Computed values

When SrSc₂HfO₆ [P4/mmm] is calculated with DFT (r2SCAN), the calculated smallest direct gap is 2.128 eV. When HgSnF6 [R-3] is calculated with GW (G0W0 from HSE06), the calculated smallest direct gap is 6.381 eV. We ran DFT-PBEsol on CaMgV₂O₇ [C2] and found that its lowest optical phonon at the zone centre (negative if imaginary) is 86.09 cm⁻¹, its mean electronic relative permittivity is 3.903 and its long-wavelength refractive index (mean over directions) is 1.976. We ran DFT-PBEsol on SbIn₃Se₆ [P2₁/m] and found that its energy of formation is -0.42 eV per atom. When CdSiN₂ [R3̄m] is calculated with DFT-PBEsol (remark: doubtful: the cell is unstable against strain in DFT), the elastic constant C11 is 100.5 GPa, the elastic constant C12 is 53.44 GPa, the elastic constant C13 is 77.13 GPa, the elastic constant C33 is 263.2 GPa and the elastic constant C44 is -27.76 GPa. We ran PET-OMat-S (machine-learned potential) on PtRu2NiGe4 [Pm] and found that its volume is 15.2 Å³ per atom. We ran r2SCAN+SOC on TaV₂Rh₃Ni₆ [C2/m] (under biaxial strain of +4.5% in the (100) plane, other dimensions fixed) and found that its density of states within about 0.4 eV of the Fermi level is 0.985 states/eV per atom. We ran hybrid DFT (HSE06) on Cd₃Hg₃SSe₅ [P3m1] and found that its calculated band gap is 0.59 eV. We ran rev-vdW-DF2 on OCl2 [I41/amd] (at 2 GPa) and found that its mean electron mass is 0.54 electron masses. When In₂ZrSe₃ [P2₁/m] is calculated with r2SCAN+rVV10, the shortest distance from In to its first shell of neighbours is 2.946 Å and the longest distance from In to its first shell of neighbours is 3.530 Å. When Cu6Sn5 [C2/c] is calculated with DFT-PBEsol, the density of states within about 0.4 eV of the Fermi level is 0.330 states/eV per atom. When C₂H₄N₂S₂ [P2₁/c] (at 2 gigapascals) is calculated with HSE06+D3(BJ) (remark: doubtful), the mean electron mass is 1.44 electron masses. When Co₅RhPt₂ [P3m1] is calculated with DFT (r2SCAN), the energy of formation is -0.01 eV per atom. When HfMnIr₂ [Fm3̄m] is calculated with HSE03, the calculated band gap is 0.00 eV. When Cu2ZnGeS2Te2 [C2] is calculated with DFT-PBEsol, the volume is 22.0 Å³ per atom. When RuIn₃ [P4₂/mnm] is calculated with BEEF-vdW, the shear modulus (Hill average) is 45.30 GPa, the Young's modulus (Hill average) is 113.3 GPa, the elastic constant C11 is 134.9 GPa, the elastic constant C12 is 49.90 GPa and the elastic constant C13 is 55.22 GPa. When Co₅Cu₇ [Cmmm] is calculated with DFT-PBEsol, the energy of formation is 0.13 eV per atom. When Cu₄InSn₂Sb [I4/mmm] is calculated with vdW-DF2, the density of states within about 0.2 eV of the Fermi level is 0.517 states/eV per atom. We ran hybrid DFT (HSE06) on NiPtBi₃ [P2₁/m] and found that its calculated band gap is 0.00 eV. We ran GLLB-SC on Ga₂TeSe₄ [I4/m] (-1% [001] uniaxial strain) and found that its calculated band gap is 2.62 eV. When V₂MoO₈ [Cmm2] (under biaxial strain of +2% in the (010) plane, other dimensions fixed) is calculated with PET-OMAD-S (machine-learned potential), the energy relative to the unstrained cell is 6.262 meV/atom and the mean in-plane stress, positive in tension is 3.723 GPa. When Sn3SeTe2 [P-3m1] (+1% uniaxial strain along [0001], other dimensions held) is calculated with PET-OMAD-S (machine-learned potential) (remark: without LO-TO splitting), the top optical phonon is 134 cm⁻¹. When In₇Te₁₀ [R32] (-0.75% (0001) biaxial strain) is calculated with MACE-MPA-0 (machine-learned potential), the volume is 39.0 Å³ per atom. Measurements on unstrained In7Te10 (R32) find a volume of 35.52 Å³/atom (diffraction). We ran mBEEF on BaSn₅ [P6/mmm] (remark: doubtful: it includes the strain energy of another functional's geometry) and found that its energy of formation is -0.31 eV per atom. When Cd3ZnS4 [R-3m] is calculated with hybrid DFT (HSE06), the calculated band gap is 1.09 eV. When KYNiCl6 [P312] is calculated with DFT (r2SCAN), the net moment is 0.22 μB per atom. When Ca₂TiSnPN₃ [Pm] (-1.2% (001) biaxial strain) is calculated with DFT (r2SCAN), the volume is 14.7 Å³ per atom. We ran GFN1-xTB (tight binding) on Ir₇Zn [Fm3̄m] (remark: without LO-TO splitting) and found that its top optical phonon is 145 cm⁻¹. We ran DFT-PBEsol on NiWSe₄ [P2/c] (-0.75% [100] uniaxial strain) and found that its density of states within about 0.4 eV of the Fermi level is 0.626 states/eV per atom, its energy relative to the unstrained cell is 0.313 meV/atom and its uniaxial stress, positive in tension is -0.687 GPa. When Zr₃VC₂P₂ [P3̄m1] is calculated with HSEsol, the density of states within about 0.4 eV of the Fermi level is 0.310 states/eV per atom. We ran hybrid DFT (HSE06) on ScNi₂TaO₆ [R3] and found that its bulk modulus is 192 GPa. We ran GLLB-SC on Sr₂CaBr₆ [C2/m] (-0.75% [001] uniaxial strain) and found that its calculated band gap is 7.70 eV.